Simulation summary

formula & symmetry & system & functional & cell volume per atom [Å³ per atom] & lab value \\
\hline
Ge2Si & P3m1 & -1% uniaxial strain along [11-20] & DFT-PBEsol & 21.8 & - \\
RbCuAlN2 & P-4m2 & +0.5% biaxial strain in the (001) plane & PET-OMat-S (machine-learned potential) & 17.1 & - \\
rhombohedral HfZrCN & R3m & -1.5% (0001) biaxial strain & PET-OMAD-S (machine-learned potential) & 11.8 & - \\
tetragonal Na₂HgO₂ & I4/mmm & - & rSCAN & 15.2 & volume 15.58 Å³/atom (diffraction) \\
tetragonal hydrogen bromide & I4mm & - & rev-vdW-DF2 & 23.4 & HBr (Cmc21): volume 23.36 Å³/atom (diffraction) \\
monoclinic Ti₃IrSi₄ & Pm & - & DFT (r2SCAN) & 14.4 & - \\
tetragonal Mg₂STe & P4/mmm & at 4 GPa & DFT (r2SCAN) & 20.9 & - \\
monoclinic In₄GaPSb₄ & Cm & +2% (010) biaxial strain & DFT (r2SCAN) & 32.7 & - \\